Computed values

## AuRbI3 [C2/m]
r²SCAN+D3 results
theoretical electronic band gap: 0.7 eV
experimental value: band gap = 1.11 eV (distorted double perovskite, monoclinic, powder absorption spectroscopy)

## gamma-CsPbI3 [Pnma], on the r2SCAN+rVV10 structure
DD-r²SCANH with spin-orbit coupling results
theoretical electronic band gap: 1.8 eV

## Bi2Ba3TeO9 [P-3c1], on the r2SCAN structure
G0W0@PBE results
theoretical electronic band gap: 3.4 eV

## RuSe2 [Pa-3], on the r2SCAN structure
PBEsol with its own U and V results
theoretical electronic band gap: 0.9 eV
experimental value: band gap = 0.9 eV